| formula | symmetry | case | theory | result | experimental value |
|---|---|---|---|---|---|
| triclinic K7Ga9S16 | P-1, No. 2 | - | r²SCAN+rVV10 | B0 33 GPa | - |
| orthorhombic AgVMoS4 | Pmma, No. 51 | - | r²SCAN+rVV10 | magnetization M 0.0 μB per atom | - |
| monoclinic Ta2Nb3C4 (0 0 1) | C2/m, No. 12 | - | DFT-r2SCAN | surface energy γ 2.5 J m⁻² | - |
| tetragonal Pb2GeO6 | P4_2/mnm, No. 136 | - | DFT-r2SCAN | theoretical density 8.71 g/cm3; formation energy with respect to competing phases 62 meV per atom; E_coh per atom 4.15 eV/atom | - |
| trigonal ScInB | P-3m1, No. 164 | - | DFT-r2SCAN | V/N 17 A^3/atom | - |
| CaNb2O4 | Pnma | - | DFT-r2SCAN | B0 181 GPa | - |
| BeSi4O9 | C2 | - | DFT-r2SCAN | ΔEf -3.0 eV/atom | - |
| orthorhombic Ni4Zn2Si6H | Cmm2, No. 35 | spin polarisation off | DFT-r2SCAN | V/N 12 A^3/atom | - |
| trigonal Zn7In5N8 | P3m1, No. 156 | - | DFT-HSE06 | theoretical band gap 0.3 eV | - |
| monoclinic BaBe(PO4)F | P2_1/c, No. 14 | - | DFT-r2SCAN | V/N 13 A^3/atom | BaBe(PO4)F (P1): volume = 12.49 Å³/atom (diffraction) |
| W2TeSe3 | P-3m1 | elements: metals | r²SCAN+rVV10 | lowest formation energy of an AB + BA antisite defect pair 7.55 eV | - |
| monoclinic BaLa5Hf12N18 | C2/m, No. 12 | - | DFT-r2SCAN | V/N 14 A^3/atom | - |
| CsGaS2-mC16 | - | - | DFT-r2SCAN | ΔEf -1.2 eV/atom | - |
| triclinic Na6Ba3Zr26N39 | P1, No. 1 | - | DFT-r2SCAN | V/N 15 A^3/atom | - |
| rhombohedral Ba3W2O9 | R-3c, No. 167 | - | DFT-HSE06 | ΔEf -2.7 eV/atom | - |
| tetragonal Rh4Be3 | I4/mmm, No. 139 | - | DFT (LDA) | magnetization M 0.0 μB per atom | - |